According to DFT-r2SCAN, Cu3IrCd8 (Pm-3m) has a density of 8.714 g/cm³, a mean distance to the nearest neighbour of 2.704 Å, a lattice constant a of 6.252 Å and a mean distance from the Cd site to its 4 nearest neighbours of 2.707 Å. According to r2SCAN+rVV10, C$_{8}$H$_{24}$N$_{6}$NiO$_{4}$ (P-1) has a volume of 7.7 Å³/atom. As measured, it has a volume of 8.43 Å³/atom (296 K, diffraction). According to DFT-PBEsol, Y$_{3}$AlO$_{6}$ (R3) (at 6 gigapascals) has a change in volume of -3.807 %. According to r2SCAN+rVV10, FeRu5Sn6 (C2/m) has an energy of formation of -0.07 eV/atom. At the DFT-PBEsol level, Ba$_{5}$SrTi$_{4}$O$_{14}$ (Amm2) (at 1.5 gigapascals) shows a volume of 13.6 Å³/atom. At the DFT (LDA) level, UPd2Pb2 (I4/mmm) shows a volume of 22.2 Å³/atom. At the WC level, Ta5W4Mo (P4/mmm) (+1.5% uniaxial strain along [110]) shows a calculated band gap of 0.00 eV. At the LAK level, LaY$_{3}$Hf$_{4}$O$_{14}$ (R-3m) shows a calculated smallest direct gap of 4.417 eV. According to LDA (VWN), CrRhAu (P4/nmm) (remark: not the ground state; doubtful) has a calculated band gap of 0.00 eV. At the HSEsol level, PbTaNO$_{2}$ (P4/mmm) shows a calculated band gap of 1.13 eV. At the DFT-HSE06 level, ZrNi2Si2 (I4/mmm) (+2% biaxial strain in the (100) plane) shows a density of states within about 0.2 eV of the Fermi level of 0.379 states/eV per atom, an energy relative to the unstrained cell of 10.07 meV/atom and a mean in-plane stress, positive in tension of 5.795 GPa. According to DFT-r2SCAN, MnWP$_{2}$ (P6$_{3}$/mmc) (remark: doubtful; without LO-TO splitting) has a top optical phonon of 394 cm-1.